Computed values

Experiment gives La5 Si3 (I4/mcm) a volume of 28.05 Å³/atom (diffraction).
Q: What does PBE give for La5 Si3 [I4/mcm]?
A: The V/N is 28 Å3/atom.

Task: estimate the PBE0 result for rock-salt SmTe [Fm-3m] (4f electrons in the valence).
Answer: single-crystal elastic constant C33 85.4 GPa, single-crystal elastic constant C44 16.1 GPa and single-crystal elastic constant C66 16.1 GPa

In the lab, TaCo2 (Fd-3m) shows a volume of 12.59 Å³/atom (diffraction).
Task: estimate the OFR2 result for cubic Laves phase TaCo₂.
Answer: V/N 12 Å3/atom

Q: What does r²SCAN+rVV10 give for vacancy-ordered double perovskite Rb2SnBr6 [Fm-3m]?
A: The calculated minimum direct band gap is 1.55 eV.